First-principles data

* trigonal Se: QSGW calculated min. direct gap 2.113 eV; vs experiment: smallest direct gap = 1.95 eV (at an unstated temperature)
* h-BN in P63/mmc, +0.75% uniaxial strain along [1-100]: RS-DDH calculated min. direct gap 6.772 eV; vs experiment: BN (hexagonal (layered), P63/mmc): smallest direct gap = 6.42 eV (film, 300 K, photocurrent excitation spectroscopy)